DFT results

VW4Ge2Si (space group I4/mcm), (110) surface
functional: DFT (PBEsol)
work function: 4.8 eV

Ag₃LiSe₂ (space group P2₁)
functional: r2SCAN+rVV10
volume: 19 Å³/atom

Bi₂La₄Te₃ (space group P3̄m1)
functional: r2SCAN+D4
formation energy: -1.5 eV/atom

PtSi₁₅O₃₂ (space group C2/m)
functional: DFT (PBEsol)
formation energy: -2.6 eV/atom

tetragonal BaO2 (space group I4/mmm)
functional: hybrid DFT (HSE06)
volume: 17 Å³/atom
measured: volume = 16.33 Å³/atom (diffraction)

KV2O5 (space group P21/m)
functional: DFT (PBEsol)
bulk modulus: 18 GPa

AgPd₁₂Ca₃ (space group Im3̄m), (211) face
functional: r2SCAN+rVV10
surface energy: 1.6 J/m2

Cu2ZnSiSe4 (space group Pmn21), interstitial H
functional: the study of a defect (r2SCAN, against HSE06's band edges)
defect's formation energy in mid-gap, under the growth that favours it: 1.76 eV

AsP₃S₆ (space group Pc), element: H
functional: the filling of voids (r2SCAN+rVV10)
H atoms taken up per formula unit: 1

Ta₂Pb₂O₇ (space group P2/c)
functional: DFT (r2SCAN)
formation energy: -2.5 eV/atom

Ru₇Ti₆Mg (space group R3̄), (101̄0) face
functional: DFT (r2SCAN)
work function: 4.1 eV

Hf₁₂K₅N₁₈ (space group P2/m)
functional: DFT (r2SCAN)
volume: 14 Å³/atom